Task: estimate the PBE result for a sheet of BC15 (short dopant–dopant distance).
Answer: valence band maximum below the vacuum level 5.20 eV

Task: estimate the PET-OMat-S (machine-learned potential) result for ordered In0.6Al0.4As0.4Sb0.6 (Imm2).
Answer: Voigt–Reuss–Hill shear modulus 24.15 GPa, Young's modulus E in the Hill approximation 61.68 GPa, ν_VRH 0.277, Vickers hardness (empirical model) 3.647 GPa, longitudinal sound velocity v_l (polycrystalline) 4.004 km/s and aggregate shear-wave velocity V_S 2.224 km/s

Task: estimate the PBE result for YTaO4 (P2_1/c).
Answer: harmonic mean of the directional hole effective masses 3.522 mₑ

Task: estimate the PBEsol result for ordered Si0.5Ge0.25Sn0.25 (P3m1).
Answer: DOS within ~0.4 eV of E_F 0.097 states/eV per atom

Q: What does HSE06 give for a Hg_Al center in 2H delafossite CuAlO2 (site fraction 1/8)?
A: The computed largest spacing between adjacent energy levels near the Fermi level is 2.296 eV, the computed energy gap between occupied and unoccupied states is 0.000 eV, the total magnetic moment per cell is 0.999 μ_B and the maximum local spin moment is 0.115 μ_B.

Q: What does r2SCAN give for the (101) face of CuAl2-type CrSb2 (8.6 Å thick layer)?
A: The net magnetic moment μ is 1.08 μB per atom.

Task: estimate the r2SCAN result for a neutral Cu vacancy in theta-CuGa2 (P4/mmm) (24-atom cell, Ga-rich) (remark: doubtful: it includes the strain energy of another functional's geometry).
Answer: formation enthalpy 0.25 eV

Task: estimate the PBE result for Ca4InBi (P4mm) (remark: doubtful).
Answer: DOS within ~0.4 eV of E_F 0.693 states/eV per atom

Q: What does WC give for an Au_Pt center in FePtNi6 (Fm-3m) (site fraction 1/4) (remark: doubtful: it includes the strain energy of another functional's geometry)?
A: The substitution energy E_sub is 0.95 eV.

Task: estimate the PBE+D3(BJ) result for SnPtSe4 (C2/m).
Answer: unit cell dimension a 12.70 angstrom, b-axis length 3.810 angstrom, c-axis length 6.576 angstrom, D_calc 7.646 g/cm^3, mean nearest-neighbor separation 2.564 angstrom and conventional-cell β 120.7 °

Q: What does PBE give for the (001) face of LaNbO4 (I4_1/a) (5.9 Å thick layer)?
A: The electron affinity χ is 2.61 eV.

Task: estimate the PBEsol result for LaMnSi (P4/nmm).
Answer: unit cell dimension a 3.987 angstrom and c-axis length 7.450 angstrom
Experimentally, it has a = 4.181 Å.